Task: estimate the HSE06 hybrid DFT result for CaCuNP in P4/nmm, No. 129.
Answer: theoretical bandgap 0.00 eV

Q: What does TASK give for TaCo2Al in Fm-3m (-0.75% biaxial strain in the (001) plane)?
A: The theoretical bandgap is 0.00 eV.

Task: estimate the MS0 result for AuLaO in P4/nmm, No. 129.
Answer: theoretical bandgap 0.22 eV

Q: What does N12 give for AlLi2O4Rh in P2/m, No. 10?
A: The theoretical bandgap is 1.51 eV.

Task: estimate the MGGAC result for F6InSr in Fm-3m, No. 225.
Answer: theoretical bandgap 0.00 eV

Q: What does PBEsol+DMFT give for RhY2 in R-3m, No. 166 (keeping the La2Rh lattice)?
A: The theoretical bandgap is 0.00 eV.

Q: What does HSE12 give for AlBiO4 in Cmmm, No. 65?
A: The theoretical bandgap is 1.86 eV.

Task: estimate the DFT-LDA result for Cu3KS2 in P-3m1, No. 164.
Answer: theoretical bandgap 1.20 eV
Experiment gives Cu3KS2 (C2/m) a band gap of 1.46 eV (powder, UV-vis absorption).

Task: estimate the PBEsol0 result for AuGaHf in F-43m, No. 216 (+1% (001) biaxial strain).
Answer: theoretical bandgap 1.39 eV

Task: estimate the HSE06+D3(BJ) result for 2H-tungsten disulfide (+2% (0001) biaxial strain).
Answer: theoretical bandgap 1.20 eV
In the lab, unstrained WS2 (P63/mmc) shows a band gap of 1.4 eV (bulk, indirect).

Task: estimate the HSE12 result for Cu3NbTaW in Pm, No. 6.
Answer: theoretical bandgap 0.00 eV

Task: estimate the GW (G₀W₀@PBE) result for C4Si3Zr in P-4m2, No. 115.
Answer: theoretical bandgap 0.99 eV

Q: What does WC give for Al3CuNi2 in Imma, No. 74?
A: The theoretical bandgap is 0.00 eV.

Task: estimate the HSE06 hybrid DFT result for As2In7P5 in R3m, No. 160.
Answer: theoretical bandgap 0.87 eV

Q: What does HSE06+D3(BJ) give for silicon phosphide in C2/m, No. 12 (uniaxially strained by +3% along [010], zero transverse strain)?
A: The theoretical bandgap is 1.06 eV.
Measurements on unstrained SiP (Cmc21) find a band gap of 1.71 eV.

Q: What does evGW@r2SCAN give for VInF3 in Pm-3m (-2% biaxial strain in the (111) plane)?
A: The theoretical bandgap is 3.29 eV.